ScIn2AlN4 [Fmmm] by DFT (PBE) -> effective mass of electrons 0.14 m_0
Au2ScGaSe4 [P-3m1] by DFT (PBE) -> heat of formation -0.7 eV per atom
Ga2TeSe [P-6m2] by DFT-LDA -> lowest zone-center optical phonon frequency (negative if imaginary) 13.69 1/cm
RuGe [Pm-3m] by DFT-LDA -> heat of formation -0.3 eV per atom
BN, sheet by rev-vdW-DF2 -> electron affinity χ 1.7 eV
CdZn3S4 [P3m1], biaxially strained by +2% in the (0001) plane, cell otherwise fixed by hybrid DFT (HSE06) -> calculated direct band gap 2.756 eV [lab value: Cd0.25Zn0.75S (alloy, P63mc): band gap 3.2 eV (film, optical absorption)]
HfVSi2 [Pmn21] by DFT-LDA -> heat of formation -0.7 eV per atom
Ti2NbN3 [P-3m1] by BLYP -> N(E) within ~0.2 eV of E_F 0.494 states/eV per atom
Ba3HfSn2O9 [P4/mmm] by SevenNet-l3i5 (machine-learned potential) -> polycrystalline shear modulus in the Voigt-Reuss-Hill approximation 93.15 GPa, modulus of elasticity (Hill average) 230.3 GPa, C11 275.6 GPa, C12 78.45 GPa, C13 81.10 GPa, C33 277.8 GPa
TlLi3H8N4 [I-4] by DFT (PBEsol) -> heat of formation -0.4 eV per atom
zinc-blende BP [F-43m] by DFT (PBEsol) -> static relative permittivity 9 [lab value: static permittivity 11]
rocksalt indium(III) nitride by DFT (PBEsol) -> longitudinal sound velocity v_l (polycrystalline) 6.141 km/s, speed of sound (shear waves, polycrystal) 3.516 km/s, Debye temperature from elastic constants 501.2 K, N(E) within ~0.2 eV of E_F 0.009 states/eV per atom [lab value: InN (P63mc): Debye temperature 660 K (298 K)]